First-principles data

formula, symmetry, system, functional, remark, result, experimental value
antifluorite Rb2Se, Fm-3m, +2.4% biaxial strain in the (110) plane, PBE, -, mean atomic volume 45.9 Å^3/atom, unstrained Rb2Se (Fm-3m): volume = 42.97 Å³/atom (diffraction)
γ-TiH, P42/mmc, -2.4% biaxial strain in the (001) plane, MACE-MPA-0 (machine-learned potential), without LO-TO splitting, highest phonon wavenumber at q = 0 (without LO–TO splitting) 1466 cm^-1, -
MgS4SeZn4, #160, -, MACE-MPA-0 (machine-learned potential), -, heat of formation -0.90 eV/atom, -
InO3Sc, #156, -, LDA, -, electron effective mass 0.35 m_e, -